First-principles data

compound & symmetry & system & theory & result & experiment \\
\hline
BaW24Al6B24 & P-42m & - & r²SCAN & bulk modulus 191 GPa & - \\
La₅Ge₃ & P6₃/mcm & (10-12)-oriented surface & r2SCAN+rVV10 & E_surf 0.95 J/m^2 & - \\
GdGa23B8N32 & P1 & - & r²SCAN & mass density 5.61 g/cm³; formation energy with respect to competing phases 221 meV per atom; cohesive energy per atom 4.90 eV per atom & - \\
Ga₄Bi₂O₉ & Pbam & - & HSE & computed direct gap E_g^dir 4.39 eV; computed E_g (with SOC) 4.17 eV; mass density 7.10 g/cm³; formation energy with respect to competing phases -22 meV per atom & band gap 2.75 eV (powder) \\
AlPrLi₂O₄ & I-42m & - & r²SCAN & G 63 GPa; elastic modulus 164 GPa & - \\
PbLa₂Sb₃Se₂ & C2/m & - & r2SCAN+rVV10 & mass density 7.14 g/cm³; formation energy with respect to competing phases 139 meV per atom; cohesive energy per atom 4.37 eV per atom; Fermi-level density of states 0.10 per eV per atom & - \\
Tm2RhGe2 & C2/m & (20-1) surface & r²SCAN & non-dissociative CH₄ adsorption energy with the r2SCAN functional -0.23 eV & - \\
TaHfLaO₆ & P2₁2₁2₁ & - & evGW0 from r2SCAN & minimum direct band gap (evGW0) 6.68 eV & - \\
HfH₂TeO₆ & P1 & - & r2SCAN+D4 & volume per atom 11.7 Å^3/atom & - \\
Bi₃Sr₃Ba₄KTe₃ & R3 & - & r2SCAN+rVV10 & volume per atom 39.2 Å^3/atom & - \\
Ta₂Sn₂O₇ & P2₁/c & - & r²SCAN & volume per atom 16.5 Å^3/atom & Ta2Sn2O7 (Fd-3m): volume 13.08 Å³/atom (diffraction) \\
Ga₉Cu₂Ir₄ & P-4c2 & (101)-oriented surface & r²SCAN & E_surf 1.42 J/m^2 & - \\
SnFe₂ & R-3m & - & r²SCAN & magnetic moment 1.72 Bohr magnetons per atom & - \\
C54 titanium digermanide & - & (311)-oriented surface, slab: large & r²SCAN & E_ad of H using r²SCAN -0.03 eV & - \\
Be5Sb2Te4 & C2221 & - & r2SCAN+rVV10 & bulk modulus 57 GPa & - \\
Ta₁₇Se₄S₃ & Pm & - & r²SCAN & volume per atom 18.2 Å^3/atom & - \\